Simulation summary

ZrNi4In in F-43m, (210) surface, no spin
functional: PBEsol
surface formation energy: 2.16 J m⁻²

K2Gd2Sb2Se9(10-1) slab in C2/m
functional: r2SCAN
r2SCAN energy change on adsorption of H2 without dissociation: -0.07 eV

Zn2HfO4 in C2/m, Cl_{i} center
functional: r2SCAN, against HSE06's band edges
donor energy level below the bottom of the conduction band: 2.90 eV
acceptor level above the VBM: 1.66 eV
depth ΔE of the deepest defect level from the closer of E_c and E_v: 1.66 eV

Ta2Ge in Pnma
functional: LDA
magnetic moment per atom: 0.00 Bohr magnetons per atom

Ca3Pt2(0001) slab in R-3
functional: r2SCAN
surface formation energy: 0.79 J m⁻²

Ba2CaWO6 in I4/m
functional: r2SCAN
magnetic moment per atom: 0.00 Bohr magnetons per atom

Ba8Sr7MgTi16O48(100) slab in I4/mmm
functional: r2SCAN
remark: perhaps lowered by a distortion
surface formation energy: 1.46 J m⁻²

Hf3Nb2Ge3 in P63/mcm
functional: r2SCAN
magnetic moment per atom: 0.00 Bohr magnetons per atom

Sc3O3(AsO4) in R3m
functional: HSE06
magnetic moment per atom: 0.00 Bohr magnetons per atom

Ti4C3N(0001) slab in R-3m
functional: the study of adsorption in HSE06 (starting from r2SCAN's structures)
HSE06 adsorption energy of H: -0.929 eV

HfO2 in Pca21, Pd_{i} center
functional: r2SCAN, against HSE06's band edges
donor energy level below the bottom of the conduction band: 3.30 eV
acceptor level above the VBM: 4.74 eV
depth ΔE of the deepest defect level from the closer of E_c and E_v: 2.78 eV

Ag8HgCd3Zn12Ga8S32 in P1
functional: r2SCANh
average volume per atom: 21.2 Å³ per atom

Hf5Sn2 in C2/m
functional: r2SCAN
area-weighted mean surface energy from the Wulff construction: 1.56 J m⁻²
flatness of the equilibrium crystal habit: 1.04
elongation of the crystal's equilibrium form: 1.02
sphericity of the Wulff shape: 0.93
formation energy of a 5 nm nanoparticle: -0.007 eV/atom

BaSrZnP2 in Cmc21
functional: the study of doping limits (r2SCAN+rVV10, against HSE06's band edges)
E_F − E_V at the p-type doping limit: -0.56 eV
n-type dopability limit below the conduction-band minimum (CBM): -0.55 eV
larger of the doping-limit offsets E_C − E_lim(n) and E_lim(p) − E_V: -0.55 eV

Fe5Zn4(210) slab in I4/mmm
functional: r2SCAN
surface formation energy: 1.74 J m⁻²

Sc6As5S(10-1) slab in C2/m
functional: r2SCAN
electron work function: 3.83 eV

RaTiO3 in R3m
functional: HSE06
magnetic moment per atom: 0.00 Bohr magnetons per atom

Hf2NbSi2(211) slab in P4/mbm
functional: r2SCAN
surface formation energy: 2.26 J m⁻²

CdGa4Sb4S in R3m
functional: HSE06
calculated min. direct gap: 0.71 eV
calculated energy gap including spin-orbit interaction: 0.47 eV

PbZrO4(001) slab in I41/a
functional: r2SCAN+rVV10
ionisation energy: 7.50 eV

HfRh3(221) slab in Pm-3m
functional: r2SCAN
electron work function: 4.32 eV

La3GaO6 in Cmc21, (100) surface
functional: band alignment in G0W0 (on r2SCAN's bands)
G₀W₀ ionisation potential (IP): 3.84 eV
EA (G0W0): -2.31 eV

ThB2C in R-3m, (01-12) surface
functional: r2SCAN
surface formation energy: 1.67 J m⁻²

Bi4Si3O12 in I-43d
functional: r2SCAN+rVV10
calculated min. direct gap: 4.59 eV
lab value: optical gap = 4.35 eV (single crystal, transmission cut-off wavelength)